According to PET-OMat-S (machine-learned potential), NiPdCoFe [Pmmm, no. 47] has a V/N of 12.3 A^3/atom.

At the GGA-PBE level, ordered Hf$_{0.8}$Zr$_{0.2}$C [I4/mmm, no. 139] (biaxially strained by +1.5% in the (001) plane, cell otherwise fixed) shows an average distance from each atom to its closest neighbor of 2.323 Å, a d$_{min}$(Zr–first shell) of 2.348 Å and a distance from Zr to its farthest first-shell neighbor of 2.365 Å.

According to r²SCAN, ordered W$_{0.75}$Mo$_{0.25}$O$_3$ [I4mm, no. 107] (uniaxial [001] strain of +1.6%, laterally clamped) has an average distance from each atom to its closest neighbor of 1.819 Å, a d$_{min}$(Mo–first shell) of 1.717 Å and a distance from Mo to its farthest first-shell neighbor of 1.898 Å.

According to LDA, MgPbSSe [P3m1, no. 156] has a calculated minimum direct energy gap of 1.639 eV.

According to GGA-PBE, Fe3Co5 [Pmm2] (-1.5% uniaxial strain along [001]) has a V/N of 11.3 A^3/atom.

At the rSCAN level, WVO4 [Immm] shows a net spin moment of 0.01 μB per atom.

At the r²SCAN level, Hg$_2$BeSiC$_2$ [P-6m2, no. 187] shows a calculated electronic band gap of 0.00 eV.

At the GGA-PBEsol level, O3-ScNaO$_2$ shows a V/N of 11.6 A^3/atom. Measurements on ScNaO2 (R-3m) find a volume of 11.77 Å³/atom (diffraction).

At the GGA-PBE level, GeSi2O6 [C222] (remark: doubtful) shows a directional harmonic mean hole mass ⟨1/m$_h$*⟩⁻¹ of 2.648 m_0.

According to r²SCAN, ordered Sn$_{0.5}$Ge$_{0.5}$Te [C2/m, no. 12] (ordered R-3m structure) has an energy relative to the C2/m ordering of -10.07 meV atom⁻¹.

At the RPBE level, Nb$_2$TaBaO$_6$ [Cm, no. 8] shows an electronic DOS in a window of about ±0.2 eV centered on the Fermi energy of 0.310 states/eV per atom.

According to GGA-PBE, SnZrBa$_2$O$_6$ [P4/mmm, no. 123] (remark: doubtful) has a directional harmonic mean hole mass ⟨1/m$_h$*⟩⁻¹ of 1.253 m_0.

At the TPSS level, Ti$_3$TaSi$_2$Ge$_2$ [Pmmm, no. 47] (remark: doubtful: the average over energy may be far from the value at the Fermi level itself, and can even change the other way) shows an electronic DOS in a window of about ±0.2 eV centered on the Fermi energy of 0.605 states/eV per atom.

According to PBE+D3(BJ), a 2D sheet of SnCuO$_2$ (+2% uniaxial strain along the shortest lattice vector) (remark: doubtful) has a WF of 4.93 eV.

According to GGA-PBEsol, GeSi$_2$N$_4$ [Pm, no. 6] (under biaxial strain of -3.6% in the (100) plane) (remark: doubtful) has an effective mass of electrons of 0.87 m_0.

At the MACE-MPA-0 (machine-learned potential) level, fluorite-type NiSi$_2$ (under biaxial strain of -0.75% in the (001) plane) shows a lowest ω$_{opt}$(Γ) (< 0 if imaginary) of 262.9 cm⁻¹.

According to MACE-MPA-0 (machine-learned potential), CrTiZrN3 [Imm2] (+1% biaxial strain in the (001) plane) has an energy relative to the unstrained structure of 2.182 meV atom⁻¹ and a ⟨σ$_∥$⟩ (tension positive) of 3.382 GPa.

According to GGA-PBEsol, ordered K$_{0.5}$Na$_{0.5}$F [R-3m, no. 166] (sheared by +6.75% between the [11-20] and [0001] axes) has an average distance from each atom to its closest neighbor of 2.367 Å, a d$_{min}$(F–first shell) of 2.311 Å and a distance from F to its farthest first-shell neighbor of 2.654 Å.

According to GGA-PBEsol, ordered GaP$_{0.75}$As$_{0.25}$ [I-42m, no. 121] has an elastic stiffness constant C$_{13}$ of 57.18 GPa, an elastic stiffness constant C$_{33}$ of 128.1 GPa, an elastic stiffness constant C$_{44}$ of 64.37 GPa, a ν$_{VRH}$ of 0.241, a Vickers hardness (empirical model) of 7.650 GPa and a polycrystalline longitudinal sound velocity of 5.753 km s⁻¹.

At the GGA-PBE level, NiRhFe$_2$ [P4/mmm, no. 123] (+0.75% [001] uniaxial strain) shows an average Poisson strain of -0.268 %.

At the rSCAN level, V$_3$TiO$_8$ [P2/m, no. 10] (under biaxial strain of +0.5% in the (001) plane) shows an electronic DOS in a window of about ±0.4 eV centered on the Fermi energy of 0.413 states/eV per atom, a spin polarization P close to the Fermi level of 99.65 % and a max. atomic spin moment m$_s$ of 1.309 Bohr magnetons.

At the HSE level, half-Heusler BiNiY (under biaxial strain of +1.5% in the (001) plane) shows a calculated minimum direct energy gap of 1.172 eV.

According to MACE-MPA-0 (machine-learned potential), Ni$_3$Pt$_3$Co$_2$ [Pmmm, no. 47] has a V/N of 12.9 A^3/atom.

According to PET-OMat-S (machine-learned potential), W$_3$TaCN$_3$ [P3m1, no. 156] (remark: without LO-TO splitting) has a highest Γ-point phonon frequency of 704 cm⁻¹.

According to PET-MAD-S 1.6+D3(BJ) (machine-learned potential), a 2D sheet of BiSbSe$_3$ (remark: without LO-TO splitting) has a highest Γ-point phonon frequency of 206 cm⁻¹.

At the HSE06@PBE level, AgLi$_3$Cl$_3$Br [I4mm, no. 107] (+2% [110] uniaxial strain) shows a calculated minimum direct energy gap of 4.811 eV.

At the AM05 level, Nb2TiWS8 [#8] shows an electronic DOS in a window of about ±0.4 eV centered on the Fermi energy of 0.374 states/eV per atom.

According to GGA-PBE, CuCd$_2$MgO$_4$ [P3m1, no. 156] has a net spin moment of 0.08 μB per atom.

At the HSE06@PBE level, WSSe [R3m, no. 160] shows a calculated minimum direct energy gap of 2.315 eV. In experiments on WSSe (alloy, P63/mmc), the optical gap is 1.77 eV (1 layer, micro-photoluminescence peak).

According to GGA-PBEsol, PtAg3 [Pm-3m] has a compression modulus of 153 GPa.

At the HSE level, Al$_3$Sc$_4$N$_7$ [R-3m, no. 166] (under biaxial strain of -4.5% in the (0001) plane) shows a calculated electronic band gap of 1.30 eV.

At the r²SCAN level, Sn$_2$ScKO$_6$ [Amm2, no. 38] shows a directional harmonic mean hole mass ⟨1/m$_h$*⟩⁻¹ of 1.579 m_0.